Computed values

1. tetragonal Li₂ZnSiTe₄ [No. 121]: PBEsol Voigt–Reuss–Hill shear modulus 11.56 GPa, Young's modulus (Voigt–Reuss–Hill average) 30.94 GPa, elastic tensor component C11 46.16 GPa, elastic tensor component C12 32.26 GPa, elastic tensor component C13 22.76 GPa
2. monoclinic NaTl₂TaO₄ [No. 8]: PBEsol bulk modulus B0 30 GPa
3. orthorhombic Cu₂Ni [No. 63]: PBEsol computed bandgap 0.00 eV
4. D019 WCo₃, -3% (0001) biaxial strain: HSEsol (remark: doubtful) strain-induced change in total energy 48.48 meV per atom, average of the two in-plane principal stresses (tension taken as positive) -24.88 GPa
5. marcasite-type ruthenium dinitride, P = 6 GPa: PBEsol+DMFT computed bandgap 0.00 eV
6. tetragonal selenious anhydride [No. 135], [110], [001] shear strain component = +0.75%: GW (G₀W₀@r²SCAN) computed direct band gap 5.831 eV
7. monoclinic ZrMnAu₄ [No. 12]: LDA near-Fermi-level density of states (DOS, window half-width ≈ 0.2 eV) 0.453 states/eV per atom, spin polarisation in the vicinity of the Fermi level 24.05 %, maximum atom-resolved spin moment 3.846 μ_B
8. hexagonal SrCuGe [No. 187]: r2SCAN (remark: doubtful: two programs disagree under PBEsol) bulk resistivity × MFP, c direction 43.14 10⁻¹⁶ Ω m²
9. beta-plumbic oxide [No. 136]: HSE06 computed bandgap 0.37 eV [experiment: optical gap 1.7 eV (β)]
10. tetragonal ordered Cs₀.₅Rb₀.₅SrAs [No. 99]: PBEsol formation energy per atom -0.79 eV atom⁻¹
11. cubic manganese fluorotitanate [No. 225], uniaxially strained by +1% along [111]: DD-RSH-CAM maximum atom-resolved spin moment 4.570 μ_B
12. rhombohedral ordered In₀.₂Al₀.₈N [No. 166]: HSE06 computed bandgap 4.25 eV [experiment: In0.2Al0.8N (alloy, P63mc): band gap 4.44 eV (film, in the basal plane, 300 K, spectroscopic ellipsometry)]
13. tetragonal Hf₂N₂O [No. 139]: PBEsol (remark: doubtful: two programs disagree under PBEsol) formation energy per atom -2.24 eV atom⁻¹
14. cubic RuPtCuAl [No. 216]: PBEsol volume 13.2 Å3/atom
15. ReCoB2 [Amm2]: HSE06 volume 8.8 Å3/atom
16. Cd6HfO8 [Fm-3m], on the lattice of Ca6HfO8: r2SCAN (remark: doubtful) average electronic part of the relative permittivity 5.097, direction-averaged n(0) 2.258
17. tetragonal ordered Zr₀.₂₅Ti₀.₇₅TaSi [No. 107]: PET-OMat-S (machine-learned potential) volume 17.2 Å3/atom
18. hexagonal magnesium boronitride [No. 194], under uniaxial strain of +3% in the [11̄00] direction, other dimensions fixed: mBEEF strain-induced change in total energy 5.289 meV per atom, uniaxial stress σ (positive in tension) 4.971 GPa
19. tetragonal ordered Sn₀.₂₅Si₀.₇₅ [No. 115], under uniaxial strain of +3% in the [100] direction, other dimensions fixed: r2SCAN strain-induced change in total energy 9.808 meV per atom, uniaxial stress σ (positive in tension) 4.354 GPa
20. cubic Ba₂GaVO₆ [No. 225]: AK13 (remark: doubtful) directionally averaged hole effective mass (harmonic mean) 1.622 m_0
21. InGaTe2 [P4/mmm], at 6 GPa: LDA near-Fermi-level density of states (DOS, window half-width ≈ 0.2 eV) 0.425 states/eV per atom
22. hexagonal LuCuO₂ [No. 194]: r2SCAN (remark: without LO-TO splitting) highest phonon wavenumber at q = 0 (without LO–TO splitting) 747 1/cm
23. YInO2S [P4mm]: DD-RSH-CAM computed direct band gap 3.917 eV
24. HfV5 [P-3m1], on the lattice of NbV5: PBEsol near-Fermi-level density of states (DOS, window half-width ≈ 0.2 eV) 1.551 states/eV per atom, Drude plasma energy ħω_p averaged over directions 4.954 eV, basal-plane Drude plasma energy ħω_p 4.695 eV, ħω_p,c 5.436 eV, (ρλ)_avg over directions 6.570 10⁻¹⁶ Ω m², basal-plane ρλ 6.897 10⁻¹⁶ Ω m²